Simulation summary

When ordered Rb₀.₅Li₀.₅TaO₃ in #25 (+2% [100] uniaxial strain) is calculated with SCAN (remark: doubtful), the harmonic mean of the directional hole effective masses is 1.758 m0.

We ran DFT-PBEsol on BiPO4 in Cmcm (+2.25% biaxial strain in the (010) plane, other dimensions held) and found that its mean NN distance is 1.686 Å, its shortest Bi–neighbor distance in the first coordination shell is 2.362 Å and its longest Bi bond length in the first coordination shell is 2.721 Å.

When β-gallium nitride is calculated with HSEsol, the calculated minimum direct energy gap is 2.700 eV. Experiment gives it a band gap of 3.3 eV (zincblende, 0 K).

When Nb₃TaC₃ in #160 (+1% equibiaxial strain in (0001)) is calculated with DFT-PBE, the strain perpendicular to the (0001) plane is -0.638 %.

When ordered MoSe₁.₅Te₀.₅ in #156 (-0.5% [112̄0] uniaxial strain) is calculated with HSE06@PBE, the calculated minimum direct energy gap is 1.716 eV. As measured, MoSe1.5Te0.5 (alloy, P63/mmc) has an optical gap of 1.42 eV (1 layer, photoluminescence peak).

We ran SevenNet-l3i5 (machine-learned potential) on Bi₄PO₄I in #12 (remark: without LO-TO splitting) and found that its maximum zone-center phonon frequency (no LO-TO splitting) is 446 cm^-1.

We ran DFT (LDA) on ZnSe (zinc selenide) and found that its volume is 21.7 Å^3/atom. When it is measured, the volume is 22.76 Å³/atom (diffraction).

When MoSSe in P-6m2 (+1.6% biaxial strain in the (0001) plane) is calculated with GFN1-xTB (tight binding) (remark: doubtful: it relaxed to a cell whose proportions differ from the given one's by over 8%), the strain energy E_s is 5.041 meV atom⁻¹ and the mean in-plane normal stress in the tension-positive convention is 2.578 GPa.

When ordered Mg₀.₇₅Zn₀.₂₅O in #65 (-0.8% [010] uniaxial strain) is calculated with PBE+D3(BJ), the electron effective mass is 0.30 m0.

When InGaAs2 in P-4m2 (on the lattice of InGaSb2) is calculated with HSEsol, the calculated band gap E_g is 0.00 eV. Experimentally, unstrained Ga0.5In0.5As (alloy, F-43m) has a band gap of 0.81 eV.

We ran DFT-PBE on PbCaS₂ in #123 and found that its E_f is -1.33 eV per atom.

When TlZnGd in #194 is calculated with r2SCAN+D3(BJ)-ATM, the largest atomic spin magnetic moment is 7.269 μB.

When MgZnO2 in P3m1 (+2% uniaxial strain along [0001], other dimensions held) is calculated with DFT-PBEsol, the mean NN distance is 1.983 Å, the shortest O–neighbor distance in the first coordination shell is 1.972 Å and the longest O bond length in the first coordination shell is 2.004 Å.

When TiSiC₂ in #186 is calculated with DFT-HSE06, the calculated band gap E_g is 1.86 eV.

We ran DFT-PBE on CdTi in #129 (in the TiAg lattice) (remark: doubtful) and found that its average electron speed at the Fermi level is 3.025 10⁵ m/s.

We ran HSE06@PBE on α-quartz silica (-1.2% equibiaxial strain in (101̄0)) and found that its calculated band gap E_g is 7.49 eV. As measured, unstrained SiO2 (quartz, P3121) has a band gap of 9.0 eV (approximate).

When B2 ScAg is calculated with MS2, the volume is 19.8 Å^3/atom. In the lab, it shows a volume of 19.86 Å³/atom (diffraction).

We ran DFT-PBEsol on RuTaC₂ in #187 (at 3 GPa) and found that its DOS(E_F) is 0.647 states/eV per atom and its average electron speed at the Fermi level is 2.559 10⁵ m/s.

We ran MACE-MPA-0 (machine-learned potential) on Cd₂EuPSb in #156 and found that its single-crystal elastic constant C44 is 20.84 GPa.

We ran DFT-r2SCAN on Al₁₀WNb in #148 (+2% [0001] uniaxial strain) and found that its mean lateral strain ε_lat is -0.462 %.

When InY₂N₃ in #139 is calculated with DFT-PBE, the volume is 14.2 Å^3/atom.

When Ba₂AlTaO₆ (barium aluminum tantalate) in #123 is calculated with MACE-MPA-0+D3(BJ) (machine-learned potential), the E_f is -3.17 eV per atom.

We ran EAM (force field) on NiAgCu4Al2 in R3m (-1.6% uniaxial strain along [11-20]) and found that its strain energy E_s is -5.068 meV atom⁻¹ and its uniaxial stress (tension positive) is 4.364 GPa.

We ran MACE-MPA-0 (machine-learned potential) on Mn2SnTiO6 in R3 and found that its G_VRH is 64.53 GPa, its isotropic Young's modulus in the Voigt–Reuss–Hill (VRH) scheme is 171.0 GPa, its single-crystal elastic constant C11 is 279.9 GPa, its single-crystal elastic constant C12 is 143.2 GPa, its single-crystal elastic constant C13 is 107.9 GPa and its single-crystal elastic constant C33 is 213.4 GPa.